First-principles data

orthorhombic La2Pd3Pb5 (Cmc21, No. 36) by r2SCAN meta-GGA → G-modulus 24 GPa, elastic modulus (E) 65 GPa
monoclinic Y2PtO5 (C2/m, No. 12) by r2SCAN meta-GGA → mass density 7.00 g/cm^3, energy relative to the most stable decomposition products 49 meV per atom, cohesive energy E_c 6.22 eV atom⁻¹
trigonal TiMo3Sn2 (P3m1, No. 156) by r2SCAN meta-GGA → average volume per atom 21.1 Å³ per atom
rhombohedral CrSiTe3 (R-3, No. 148) by r²SCAN+rVV10 → largest local moment 3.20 Bohr magnetons, magnetization 0.25 T, energy change from FM to the most stable non-FM ordering 1 meV per magnetic atom [measured: ordered moment 2.8 μB (rhombohedral van der Waals layered, single crystal, for Cr, 2 K, isothermal magnetization), saturation moment per atom 0.572 μB (single crystal, 2 K, SQUID magnetometry)]
eta-Mn3N2 by r2SCAN meta-GGA → mass density 6.05 g/cm^3, cohesive energy E_c 4.44 eV atom⁻¹, D(E_F) 0.28 per eV per atom
rhombohedral Mn8Si (R-3m, No. 166) by r2SCAN meta-GGA → mass density 6.25 g/cm^3, energy relative to the most stable decomposition products 92 meV per atom, cohesive energy E_c 3.42 eV atom⁻¹, D(E_F) 0.75 per eV per atom
trigonal BaMg2Sb2 (P-3m1, No. 164), (01-12)-oriented surface by r2SCAN meta-GGA → E_surf 0.57 J/m²
monoclinic Ca4SnBi4 (Pc, No. 7) by r2SCAN meta-GGA → E_f -0.75 eV atom⁻¹
triclinic LaCu3O6 (P-1, No. 2) by r2SCAN meta-GGA → theoretical band gap E_g 0.59 eV
Ru2Cu3 (Immm) by r2SCAN meta-GGA → average volume per atom 12.6 Å³ per atom
V4Mn2C5 (C2/m) by r2SCAN meta-GGA → E_f -0.39 eV atom⁻¹
Li2FeO3 (C2/m) by r²SCAN+U → E_f -1.84 eV atom⁻¹
monoclinic Ti3Nb2Sb (C2/m, No. 12) by r2SCAN meta-GGA → mass density 6.99 g/cm^3, energy relative to the most stable decomposition products 103 meV per atom, cohesive energy E_c 5.10 eV atom⁻¹, D(E_F) 0.98 per eV per atom
monoclinic Ti3SiO8 (C2/c, No. 15) by r²SCAN+U → average volume per atom 9.5 Å³ per atom
orthorhombic HoNiPb2 (Cmcm, No. 63), spin-paired calculation by r2SCAN meta-GGA → average volume per atom 23.8 Å³ per atom
tetragonal Cu2Mn4WTe8 (P-42m, No. 111) by r²SCAN+rVV10 → G-modulus 15 GPa, elastic modulus (E) 36 GPa